Computed values

Calculations on rhombohedral cobalt(III) fluoride (CoF₃) (R-3c, rhombohedral) with r²SCAN+rVV10//rev-vdW-DF2 (remark: not checked against measurements; open d shells are described poorly without a U) yield a formation energy from the elements of -2.19 eV per atom. In the lab, CoF3 (hexagonal, R-3c) shows a formation enthalpy of -789.9 kJ/mol (298 K).

With r²SCAN+rVV10//rev-vdW-DF2, we obtain for Ti3P-type Nb₃Si a formation energy from the elements of -0.49 eV per atom.

With rev-vdW-DF2, we obtain for hexagonal Sc₂Al (P6₃/mmc, hexagonal) a formation energy from the elements of -0.37 eV per atom.

Calculations on TiCl2 (R3m) with rev-vdW-DF2 (remark: not checked against measurements) yield a formation energy from the elements of -1.73 eV per atom. In the lab, TiCl2 (P-3m1) shows a formation enthalpy of -513.8 kJ/mol (298 K).

Calculations on NiAs-type vanadium monophosphide with rev-vdW-DF2 (remark: not checked against measurements) yield a formation energy from the elements (from solid V and black phosphorus) of -0.85 eV per atom.

Calculations on orthorhombic Pd₂B (Pnnm, orthorhombic) with RPBE//rev-vdW-DF2 (remark: not checked against measurements; counts from a falsely ferromagnetic state of an element) yield a formation energy from the elements of -0.28 eV per atom.

Calculations on C40 niobium disilicide with RPBE//rev-vdW-DF2 yield a formation energy from the elements of -0.53 eV per atom. As measured, it has a formation enthalpy of -32.1 kcal/mol, or -0.464 eV/atom (298 K).

Calculations on rutile-type ruthenium oxide with rev-vdW-DF2 (remark: not checked against measurements; open d shells are described poorly without a U) yield a formation energy from the elements of -1.17 eV per atom. Experimentally, it has a formation enthalpy of -305.1 kJ/mol (298 K, Kubaschewski thermochemical tables).

With optB88-vdW//rev-vdW-DF2, we obtain for PdP2 (C2/c) (remark: not checked against measurements; counts from a falsely ferromagnetic state of an element) a formation energy from the elements (from solid Pd and black phosphorus) of -0.43 eV per atom.

Calculations on rhombohedral vanadium trifluoride (VF₃) (R-3c, rhombohedral) with RPBE//rev-vdW-DF2 (remark: not checked against measurements; open d shells are described poorly without a U) yield a formation energy from the elements of -2.78 eV per atom. Experimentally, it has a formation enthalpy of -1297 kJ/mol (298.15 K).

Calculations on CsCl-type cobalt monoaluminide with r²SCAN+rVV10//rev-vdW-DF2 in VASP yield a formation energy from the elements of -0.54 eV per atom. In the lab, CoAl (Pm-3m) shows a formation enthalpy of -26.4 kcal/mol (CsCl type).

With RPBE//rev-vdW-DF2, we obtain for rhombohedral aluminium carbide (remark: not checked against measurements) a formation energy from the elements of -0.08 eV per atom. Measurements on it find a formation enthalpy of -0.30915 eV/atom (298 K).